Relaxed structures from a DFT study of Cr on Bi's site in Bi2Se3 (R-3m)

They can include metastable forms and reference structures, such as a clean host or a free molecule. Learned potentials proposed many of the starting structures, and made any amorphous part.

A periodic cell (Bi19CrSe30, charge -1, net moment 4 μB), relaxed in DD-RSH-CAM:
50
Lattice="-10.3616 3.5894 0 -4.1447 -4.7858 -9.76 -6.217 -5.9823 9.76" pbc="T T T"
Bi -12.432 -2.392 -7.825
Bi -8.288 -2.391 -7.826
Se -14.531 -3.6 -6.294
Se -10.356 -3.584 -6.3
Se -6.236 -3.581 -6.294
Se -12.425 0.027 -6.296
Se -16.597 -4.797 -3.456
Se -8.3 -4.795 -3.452
Se -14.518 -1.209 -3.456
Se -12.457 -4.797 -3.449
Se -10.366 -1.206 -3.429
Se -6.224 -1.198 -3.45
Bi -18.68 -5.978 -1.892
Bi -14.53 -5.977 -1.907
Bi -10.371 -5.976 -1.901
Bi -6.226 -5.981 -1.916
Bi -12.439 -2.4 -1.898
Bi -8.28 -2.396 -1.891
Bi -4.154 -2.388 -1.92
Bi -10.375 1.205 -1.899
Se -16.597 -7.185 -0.003
Se -12.438 -7.194 -0.013
Se -8.302 -7.19 -0.01
Se -10.364 -3.582 -0.013
Se -6.178 -3.603 0.008
Se -8.296 0.015 -0.02
Se -4.158 0.01 -0.008
Se -14.503 -3.49 0.059
Se -12.594 -0.093 0.117
Cr -14.489 -1.197 1.714
Bi -10.361 -8.373 1.948
Bi -8.215 -4.791 1.928
Bi -16.533 -4.718 1.926
Bi -12.409 -4.725 1.949
Bi -6.179 -1.254 1.92
Bi -2.128 -1.262 1.938
Bi -10.411 -1.246 1.956
Se -6 -5.855 3.262
Se -4.156 -2.545 3.316
Se -12.499 -2.356 3.364
Se -10.32 -5.974 3.471
Se -14.49 -5.943 3.466
Se -8.262 -2.412 3.468
Se -8.292 -7.189 6.299
Se -14.573 -3.623 6.32
Se -10.377 -3.565 6.318
Se -6.229 -3.587 6.308
Bi -12.462 -4.786 7.879
Bi -8.302 -4.773 7.855
Se -6.222 -5.978 9.751

A periodic cell (Bi19CrSe30, charge +3), relaxed in DD-RSH-CAM with forces of up to 0.13 eV/Å left:
50
Lattice="-10.3616 3.5894 0 -4.1447 -4.7858 -9.76 -6.217 -5.9823 9.76" pbc="T T T"
Se -4.167 -4.765 -9.696
Bi -12.411 -2.438 -7.761
Bi -8.288 -2.439 -7.781
Se -6.194 -3.687 -6.305
Se -14.517 -3.603 -6.29
Se -10.332 -3.65 -6.253
Se -12.411 0.037 -6.265
Se -16.577 -4.81 -3.459
Se -12.439 -4.819 -3.461
Se -8.253 -4.795 -3.462
Se -14.476 -1.188 -3.49
Se -6.234 -1.16 -3.48
Se -10.355 -1.217 -3.441
Bi -6.211 -5.974 -1.951
Bi -12.443 -2.416 -1.953
Bi -4.155 -2.348 -1.958
Bi -14.517 -5.98 -1.902
Bi -10.357 -6.002 -1.885
Bi -18.649 -5.95 -1.899
Bi -8.311 -2.376 -1.95
Bi -10.387 1.251 -1.906
Se -12.423 -7.152 0.012
Se -8.28 -7.198 0.002
Se -10.346 -3.615 0.013
Se -8.308 0.005 0.015
Se -4.151 0.032 0.005
Se -16.536 -7.113 0.082
Se -6.021 -3.75 0.143
Se -12.718 -0.201 0.149
Se -14.51 -3.32 0.202
Cr -14.505 -1.173 1.621
Bi -16.567 -4.784 1.935
Bi -8.226 -4.756 1.917
Bi -6.228 -1.265 1.906
Bi -2.038 -1.275 1.882
Bi -10.42 -1.224 1.919
Bi -10.357 -8.34 1.989
Bi -12.477 -4.725 1.972
Se -5.843 -5.763 3.129
Se -4.143 -2.838 3.109
Se -12.758 -2.199 3.184
Se -14.528 -5.959 3.506
Se -10.37 -5.904 3.503
Se -8.3 -2.398 3.452
Se -8.314 -7.155 6.301
Se -14.613 -3.629 6.338
Se -6.196 -3.607 6.335
Se -10.404 -3.504 6.35
Bi -12.478 -4.799 7.884
Bi -8.308 -4.744 7.893

A periodic cell (Bi19CrSe30, charge +3, net moment 2 μB), relaxed in DD-RSH-CAM:
50
Lattice="-10.3616 3.5894 0 -4.1447 -4.7858 -9.76 -6.217 -5.9823 9.76" pbc="T T T"
Se -4.149 -4.769 -9.725
Bi -12.426 -2.417 -7.776
Bi -8.3 -2.412 -7.786
Se -14.52 -3.613 -6.27
Se -6.243 -3.638 -6.281
Se -12.434 0.039 -6.273
Se -10.355 -3.63 -6.249
Se -16.574 -4.806 -3.46
Se -12.462 -4.817 -3.483
Se -8.292 -4.804 -3.474
Se -14.502 -1.193 -3.48
Se -6.21 -1.179 -3.462
Se -10.315 -1.215 -3.449
Bi -8.296 -2.375 -1.958
Bi -18.649 -5.964 -1.89
Bi -14.516 -5.997 -1.929
Bi -10.371 -5.985 -1.92
Bi -6.215 -5.972 -1.946
Bi -12.435 -2.403 -1.936
Bi -4.138 -2.38 -1.93
Bi -10.34 1.239 -1.917
Se -12.449 -7.168 0.011
Se -8.315 -7.179 -0.002
Se -16.57 -7.143 0.044
Se -10.37 -3.598 -0.004
Se -8.276 0.001 0.024
Se -4.143 0.015 0.023
Se -6.05 -3.712 0.112
Se -14.504 -3.413 0.113
Se -12.605 -0.131 0.1
Cr -14.513 -1.198 1.602
Bi -8.245 -4.758 1.947
Bi -16.558 -4.726 1.94
Bi -12.469 -4.727 1.95
Bi -2.088 -1.291 1.935
Bi -10.425 -1.22 1.931
Bi -10.376 -8.357 1.982
Bi -6.214 -1.285 1.955
Se -5.937 -5.78 3.2
Se -4.14 -2.748 3.2
Se -12.727 -2.214 3.203
Se -14.532 -5.94 3.485
Se -10.36 -5.928 3.495
Se -8.301 -2.395 3.489
Se -8.277 -7.172 6.316
Se -14.542 -3.612 6.324
Se -10.379 -3.55 6.331
Se -6.198 -3.605 6.318
Bi -12.46 -4.797 7.887
Bi -8.282 -4.762 7.884
